tetragonal CaTiO3 (space group I4/mcm) / DFT-HSE06 / calculated energy band gap 3.87 eV; vs experiment: CaTiO3 (perovskite): band gap = 3.5 eV (approximate value)
Fe12As5 (space group R32) / DFT-r2SCAN / mean atomic volume 13.0 Å3/atom; vs experiment: Fe12As5 (R3): volume = 12.74 Å³/atom (diffraction)
Na4P2S6 (space group C2/m) / DFT-r2SCAN / formation enthalpy -1.02 eV/atom
Sc17AlMo3O36 (space group P1) / r2SCANh / mean atomic volume 11.2 Å3/atom